Computed values

Calculations on ordered LiBaMgAlGe0.5Si0.5N4 [C2] with an estimate of Ce³⁺'s light (PBEsol ΔSCF and a learned potential's force constants) yield an estimated Stokes shift of the Ce³⁺ emission of 0.17 eV and an estimated spectral width of each of the two luminescence bands of trivalent cerium at 300 K of 171 meV.